Experiment gives unstrained InGaZnO4 (R-3m) an electron mass of 0.2 m_e (Seebeck coefficient against carrier density). When InGaZnO4 (IGZO) (space group R3m) (-0.5% uniaxial strain parallel to [0001]) is calculated with DFT-PBEsol, the electron effective mass is 0.19 electron masses.

When AgCl6Cs2Y (space group Fm-3m) is calculated with DFT-PBEsol, the volume is 29.5 Å³ per atom.

When Sr3MnO4F (space group Cc) is calculated with PBE+U, the formation energy is -2.95 eV per atom.

We ran DFT-r2SCAN on Se2Sn3Te (space group I4/mmm) (remark: doubtful: it includes the strain energy of another functional's geometry) and found that its formation energy is -0.33 eV per atom.

We ran rev-vdW-DF2 on GeSc4Te7 (space group P-3m1) (+1.6% (0001) biaxial strain, out-of-plane dimension fixed) and found that its hole mass (harmonic mean over directions) is 0.461 m_e, its energy relative to the unstrained cell is 3.799 meV/atom and its mean in-plane stress, positive in tension is 1.373 GPa.

We ran MS2 on Al5As6In (space group P3m1) (applied [1-100]–[11-20] shear of +3.6%) and found that its electron effective mass is 0.34 electron masses.

We ran GLLB-SC on α-quartz-type carbon dioxide (P = 7.5 GPa) and found that its hole mass (harmonic mean over directions) is 1.731 m_e.

We ran DFT-PBE on Ba2O9PbSn3 (space group P4/mmm) (+3% uniaxial strain parallel to [100]) (remark: doubtful) and found that its hole mass (harmonic mean over directions) is 1.163 m_e.

We ran DFT-PBE on IrMn6Pd (space group P-6m2) and found that its volume is 11.8 Å³ per atom.

When Br3Cl3CoCr (space group R3) is calculated with rev-vdW-DF2, the density is 4.133 g/cm³, the mean distance to the nearest neighbour is 2.327 Å, the lattice constant a is 6.037 Å, the lattice constant c is 17.45 Å and the mean distance from the Co site to its 6 nearest neighbours is 2.332 Å.

We ran PBE+D3(BJ) on TiCl2 (space group P-3m1) (at 1.5 GPa) and found that its change in volume is -4.177 %.

We ran MACE-MPA-0 (machine-learned potential) on Ir3O8Ru (space group R-3) (-2.4% biaxial strain parallel to (0001)) and found that its energy relative to the unstrained cell is 17.76 meV/atom and its mean in-plane stress, positive in tension is -12.16 GPa.